DFT results

With GGA-PBEsol, we obtain for PdNiZr$_{2}$ [Pmc2$_{1}$] an average volume per atom of 17.4 Å^3/atom. Calculations on BaNaAs [P$\bar{6}$2m] with GGA-PBEsol yield an average volume per atom of 29.6 Å^3/atom. With r²SCAN+D3(BJ), we obtain for V$_{2}$FeS$_{6}$ [C2/m] an average volume per atom of 16.9 Å^3/atom. With r²SCAN, we obtain for Ru2Co3Si10 [R-3m] (at 10 GPa) an average volume per atom of 12.8 Å^3/atom. Calculations on AlInS$_{3}$ [R3c] (biaxial ε$_{∥}$ = +2%, (0001) plane) with GGA-PBEsol yield an average volume per atom of 19.7 Å^3/atom. Calculations on Nb5WCo4 [P4/mmm] (+1.5% uniaxial strain along [001]) with HSE yield an average volume per atom of 14.5 Å^3/atom. Calculations on LaYSbBi [R3m] (uniaxial [11$\bar{2}$0] strain of -2%) with HSE yield an average volume per atom of 32.7 Å^3/atom. With r²SCAN+D3(BJ), we obtain for Cu$_{3}$BS$_{4}$ [I$\bar{4}$2m] an average volume per atom of 15.4 Å^3/atom. Calculations on Pd$_{8}$Mg$_{6}$SbAs [P2/m] (biaxial ε$_{∥}$ = +1%, (001) plane) with GGA-PBEsol yield an average volume per atom of 16.0 Å^3/atom. Calculations on Al$_{7}$Lu$_{3}$ [Cmmm] with r²SCAN yield an average volume per atom of 19.3 Å^3/atom. Calculations on RbCl2 [I4/mmm] with AM05 yield an average volume per atom of 35.6 Å^3/atom. With r²SCAN, we obtain for Ga$_{3}$Ca$_{3}$Si$_{2}$SbO$_{14}$ [P321] an average volume per atom of 12.4 Å^3/atom. Calculations on Ga$_{6}$RuBa [P4/mmm] with GGA-PBEsol yield an average volume per atom of 19.6 Å^3/atom. With M06-SX, we obtain for HgPdZrMg [F$\bar{4}$3m] an average volume per atom of 19.1 Å^3/atom. Calculations on KHgCl3 [Pm-3m] with GGA-PBEsol yield an average volume per atom of 28.5 Å^3/atom. With HSE, we obtain for Ni$_{2}$Nb$_{5}$ [I4/mmm] an average volume per atom of 15.8 Å^3/atom. Calculations on Zn$_{2}$Mg$_{3}$Te$_{5}$ [Cm] with GGA-PBEsol yield an average volume per atom of 31.1 Å^3/atom. With GGA-PBEsol, we obtain for Al$_{2}$Zr$_{5}$B$_{3}$ [R$\bar{3}$m] an average volume per atom of 17.4 Å^3/atom. With r²SCAN, we obtain for Mg$_{4}$RbSb$_{3}$ [P4/mmm] an average volume per atom of 31.3 Å^3/atom. With r²SCAN, we obtain for CuAlSe2 [R3m] an average volume per atom of 21.8 Å^3/atom. In the lab, CuAlSe2 (I-42d) shows a volume of 21.54 Å³/atom (diffraction). Calculations on C$_{6}$H$_{8}$Ga$_{2}$O$_{4}$ [P$\bar{1}$] with rVV10 yield an average volume per atom of 10.0 Å^3/atom. With rVV10, we obtain for C$_{16}$H$_{22}$O$_{8}$ [P$\bar{1}$] (pressurized to 2 GPa) an average volume per atom of 8.2 Å^3/atom. In experiments on C16H22O8 (P-1) at ambient pressure, the volume is 9.77 Å³/atom (293 K, diffraction). With r²SCAN, we obtain for HgAg$_{3}$Y$_{4}$ [P4/mmm] an average volume per atom of 24.2 Å^3/atom. With MACE-MPA-0 (machine-learned potential), we obtain for Zn$_{3}$Cd$_{4}$MgS$_{8}$ [P3m1] (uniaxial [0001] strain of -0.8%) an average volume per atom of 23.5 Å^3/atom. With HSE, we obtain for palladium(II) chloride (PdCl$_{2}$) [Pa$\bar{3}$] an average volume per atom of 19.2 Å^3/atom. As measured, PdCl2 (Pnnm) has a volume of 23.33 Å³/atom (diffraction). With MACE-MPA-0 (machine-learned potential), we obtain for Al$_{3}$Cu$_{3}$Ag [I4mm] an average volume per atom of 14.2 Å^3/atom. With r²SCAN, we obtain for orthorhombic Hg4SSeTe2 [Ama2] an average volume per atom of 31.6 Å^3/atom. Calculations on phosphorus trifluoride (PF$_{3}$) [Ama2] with HSE06+D3 (remark: doubtful: two programs disagree under rev-vdW-DF2) yield an average volume per atom of 18.2 Å^3/atom. With r²SCAN, we obtain for Lu$_{2}$OS$_{2}$ [P2$_{1}$/c] (pressurized to 5 GPa) an average volume per atom of 17.4 Å^3/atom. Calculations on sphalerite-type cadmium selenide with AM05 yield an average volume per atom of 28.6 Å^3/atom. Experiment gives CdSe (P63mc) a volume of 28.05 Å³/atom (diffraction). With GGA-PBEsol, we obtain for kyanite (Al2SiO5) [P-1] (-1% biaxial strain in the (001) plane) an average volume per atom of 9.1 Å^3/atom. In the lab, unstrained Al2SiO5 (P-1) shows a volume of 9.13 Å³/atom (diffraction). With EAM (force field), we obtain for AlNiPt$_{2}$Co$_{2}$ [C2/m] (uniaxial [001] strain of +3%) an average volume per atom of 13.0 Å^3/atom.